Calculated properties

Within PBEsol, PtGaSi (space group P4/nmm) is found to have a cell volume per atom of 16.6 Å³ per atom. CoPt4 (space group R-3m) was studied in MEAM (force field), where its cell volume per atom equals 14.5 Å³ per atom. C1 N2 Nb1 Zr2 (space group I4/mmm, tetragonal) was studied in r²SCAN+rVV10, where its cell volume per atom equals 11.8 Å³ per atom. Al3 Au2 Hf1 Ni1 Zr2 (space group Amm2, orthorhombic) was studied in SevenNet-l3i5 (machine-learned potential), where its cell volume per atom equals 18.0 Å³ per atom. Cu4 Pd1 (space group C2/m, monoclinic) was studied in r²SCAN+rVV10, where its cell volume per atom equals 12.0 Å³ per atom. When Cu4 Pd1 (P42/m) is measured, the volume is 12.44 Å³/atom (diffraction). Within PET-OMAD-S (machine-learned potential), Al1 Cu2 In1 S4 (space group C2, monoclinic) is found to have a cell volume per atom of 19.4 Å³ per atom. Within r²SCAN, Ni3 Pd1 Pt1 (space group Pm, monoclinic) is found to have a cell volume per atom of 12.7 Å³ per atom. Ga8 Ge1 Pt6 (space group R$\bar{3}$, rhombohedral) was studied in PET-OMAD-S (machine-learned potential), where its cell volume per atom equals 16.4 Å³ per atom. FeTaNbS6 (space group P1) was studied in vdW-DF-cx, where its cell volume per atom equals 17.9 Å³ per atom. Within r²SCAN, Y6Bi3TeSe2 (space group C2/m) is found to have a cell volume per atom of 28.6 Å³ per atom. Within PBEsol, Co1 Fe1 Sn2 (space group P4/mmm, tetragonal) is found to have a cell volume per atom of 14.9 Å³ per atom. Within MACE-MPA-0 (machine-learned potential), La4 O12 Sc1 Y3 (space group P$\bar{1}$, triclinic) is found to have a cell volume per atom of 15.0 Å³ per atom. Within r²SCANh, Ca3 Cl1 I2 P1 (space group P4/mmm, tetragonal) is found to have a cell volume per atom of 31.5 Å³ per atom. ZnSe (zinc(II) selenide) (space group R3m, rhombohedral) was studied in HSE06, where its cell volume per atom equals 23.2 Å³ per atom. Experiment gives ZnSe (F-43m) a volume of 22.55 Å³/atom (diffraction). MgHg4S2Se3 (space group Imm2) was studied in SevenNet-0 (machine-learned potential), where its cell volume per atom equals 28.6 Å³ per atom. Within r²SCAN, Pb4 S4 Se1 Sn4 Te3 (space group Cm, monoclinic) (remark: doubtful: the cells may differ in a second way, such as a distortion that only some of them made, so their differences needn't come from the stated change) is found to have a cell volume per atom of 29.5 Å³ per atom. Within PET-OMat-S (machine-learned potential), Co4 Pt3 (space group I4/mmm, tetragonal) is found to have a cell volume per atom of 13.1 Å³ per atom. Within LDA, Ta2SnTe6 (space group C2/m) is found to have a cell volume per atom of 27.3 Å³ per atom. C1 Fe1 Ge2 Mn1 Sc2 (space group Cm, monoclinic) was studied in PET-OMat-S (machine-learned potential), where its cell volume per atom equals 14.6 Å³ per atom. Within EAM (force field), CoCu2Al (space group R3m) is found to have a cell volume per atom of 12.8 Å³ per atom. Within PET-MAD-S 1.6 (machine-learned potential), S2 Se2 Sn1 Zn2 (space group P2, monoclinic) is found to have a cell volume per atom of 24.0 Å³ per atom. Within MACE-MPA-0 (machine-learned potential), Be6 Hg2 Mg3 Te12 Zn1 (space group Cm, monoclinic) is found to have a cell volume per atom of 28.4 Å³ per atom. Within HSEsol, Ag2 Au2 Ga1 (space group C2/c, monoclinic) is found to have a cell volume per atom of 16.6 Å³ per atom. Within MACE-MPA-0 (machine-learned potential), O10 Se1 Sn2 Te1 (space group C2, monoclinic) is found to have a cell volume per atom of 15.9 Å³ per atom. ordered GaP$_{0.5}$As$_{0.5}$ (space group Pca2$_{1}$, orthorhombic) was studied in PET-OMat-S (machine-learned potential), where its cell volume per atom equals 20.5 Å³ per atom. Within PBEsol, Ag1 Cu6 Ge1 (space group Amm2, orthorhombic) is found to have a cell volume per atom of 12.5 Å³ per atom. Ag5 Ti2 (space group I4/mmm, tetragonal) was studied in SevenNet-0 (machine-learned potential), where its cell volume per atom equals 17.8 Å³ per atom. Sr4PdAu3Zn4 (space group Pm) was studied in r²SCAN+D3(BJ), where its cell volume per atom equals 22.7 Å³ per atom. Within PBEsol, Al6 Cu2 Mo3 Nb1 (space group P3m1, trigonal) is found to have a cell volume per atom of 14.1 Å³ per atom. Within LDA, pyrite-type CdSe2 (space group Pa-3) is found to have a cell volume per atom of 23.6 Å³ per atom. Within PBEsol, Al1 Ga3 S2 Se4 (space group P1, triclinic) (remark: doubtful: it relaxed to a cell whose proportions differ from the given one's by over 8%) is found to have a cell volume per atom of 23.7 Å³ per atom. B3 N2 P1 (space group I$\bar{4}$m2, tetragonal) was studied in r²SCAN, where its cell volume per atom equals 7.7 Å³ per atom.